Computed values

Ca2Ag3Zn5 (space group #115)
functional: DFT-r2SCAN
colour CIELAB (L*): 92
colour CIELAB (a*): 0.00
colour CIELAB (b*): 6
colour CIELAB (C*): 6

C4H6MnO6 (space group P212121)
functional: r²SCAN+U+rVV10
mean spins with what they induce (Mn): 5 μB

Yb2Ru3Ga10 (space group #127)
functional: DFT-r2SCAN
mean Bader charge (Yb): 1.39 e
mean Bader charge (Ru): -0.87 e
mean Bader charge (Ga): -0.02 e

Ca2PtAuAl4 (space group #38)
functional: DFT-r2SCAN
mean Bader basin volume (Ca): 14.0 Å³
mean Bader basin volume (Pt): 38.4 Å³
mean Bader basin volume (Au): 36.9 Å³
mean Bader basin volume (Al): 14.4 Å³

CaYRu4 (space group #216)
functional: DFT-r2SCAN
field gradient Vzz (Ca): 0.00 ×10²¹ V/m²
field gradient Vzz (Y): 0.00 ×10²¹ V/m²
field gradient Vzz (Ru): -3.82 ×10²¹ V/m²
field gradient's asymmetry (Ru): 0.00
quadrupole coupling size (Ru): 42.5 MHz
highest NQR line (Ru): 12.7 MHz

Ca2Pt2Ga3Sn (space group #8)
functional: DFT-r2SCAN
reflectance (450 nm): 50 %
reflectance (550 nm): 51 %
reflectance (633 nm): 51 %
reflectance (650 nm): 52 %

TiVMnN (space group #107)
functional: DFT-r2SCAN
absorption of a small sphere in water (400 to 700 nm): 10 μm²/μm³
absorption of a small sphere in water (700 to 1350 nm): 4.6 μm²/μm³

CsK2CrCl8 (space group P2/m)
functional: r²SCAN+U+rVV10
theoretical band gap: 0.00 eV

KNiAs (space group #12)
functional: r²SCAN+rVV10
states at the Fermi level per eV per atom of its element (Ni 3d): 0.75
states at the Fermi level per eV per atom of its element (As 4s): 0.018
states at the Fermi level per eV per atom of its element (As 4p): 0.74

V2O5 (space group #62)
functional: r²SCAN+SOC
r2SCAN gap with the coupling: 2.33 eV
experiment: V2O5 (orthorhombic alpha-V2O5, Pmmn): optical gap 2.47 eV (powder, UV-Vis absorption)

Cr2Al (space group P-3m1)
functional: DFT-r2SCAN
volume: 13.5 Å³/atom

Pd3Au2Ga2 (space group #12)
functional: DFT-r2SCAN
formation energy: -0.39 eV/atom

CaPd4Bi2 (space group #136)
functional: DFT-r2SCAN
absorption of a small sphere in water (400 to 700 nm): 24 μm²/μm³
absorption of a small sphere in water (700 to 1350 nm): 4.5 μm²/μm³

YCuZn11 (space group C2/m)
functional: DFT-r2SCAN
nearest neighbours (Cu–Zn): 2.51 Å
nearest neighbours (Zn–Zn): 2.52 Å
nearest neighbours (Y–Zn): 3.09 Å

Cu2TiSn (space group #194)
functional: DFT-r2SCAN
colour CIELAB (L*): 78
colour CIELAB (a*): 2
colour CIELAB (b*): 0.00
colour CIELAB (C*): 2

AuScSnSe3 (space group Pnma)
functional: DFT-HSE06
theoretical least direct gap: 1.34 eV
theoretical band gap with spin-orbit coupling: 0.25 eV
theoretical least direct gap with spin-orbit coupling: 1.30 eV